Compound, Symmetry, System, lab value, Theory, Remark, Result
La4Au3Pb, Pmm2, -, -, r²SCAN, -, incompressibility 63 GPa
V-Al compound V2Al, I4/mmm, -, -, PET-OMat-S (machine-learned potential), -, C44 91.59 GPa; Hill-averaged Poisson ratio 0.292; polycrystalline longitudinal elastic wave velocity vl 7.015 km/s; S-wave velocity of the polycrystalline material 3.800 km/s; θD from elastic constants 520.2 K
U-Au compound UAu2, Cmmm, "biaxial ε∥ = +2%, (001) plane", unstrained UAu2 (P-3m1): volume = 20.30 Å³/atom (diffraction), GGA-PBEsol, -, atomic volume 19.9 A^3/atom
Ti6Al2PN, C2/m, -, -, GGA-PBEsol, -, density of states within about 0.2 eV of the Fermi energy 0.681 states/eV per atom
PdAuSb2 (palladium gold antimonide), P-3m1, P = 2 GPa, -, r²SCAN, -, density of states within about 0.2 eV of the Fermi energy 0.389 states/eV per atom; average electron speed at the Fermi level 8.047 10⁵ m/s
Y2SSe2, C2/m, -, -, CAM-B3LYP, -, theoretical smallest direct gap 5.489 eV
PbAl2S4, I422, -, -, HSE12s, -, theoretical bandgap 3.05 eV
ordered In2S2Te0.5Se0.5, Cm, -, -, PET-MAD-S 1.6+D3(BJ) (machine-learned potential), -, isotropic shear modulus μ (Hill approximation) 10.36 GPa; aggregate Young's modulus Y (VRH) 28.26 GPa; Hill-averaged Poisson ratio 0.364
ordered Zr0.5Ti0.5PdSi, P-4m2, -, -, SevenNet-l3i5 (machine-learned potential), without LO-TO splitting, highest-frequency Γ mode without LO–TO splitting 302 1/cm
Ta-Nb-Ru-Co compound Ta2Nb2Ru5Co, Cm, "Cm ordering, 60% unlike pairs", -, PET-OMat-S (machine-learned potential), -, ΔE relative to the Cm ordered structure (80% unlike pairs) -0.565 meV per atom
TiMnCo4, F-43m, -, -, GGA-PBEsol, without LO-TO splitting, highest-frequency Γ mode without LO–TO splitting 414 1/cm
RuSb4 (ruthenium antimonide), C2221, -, -, r²SCAN, -, atomic volume 25.5 A^3/atom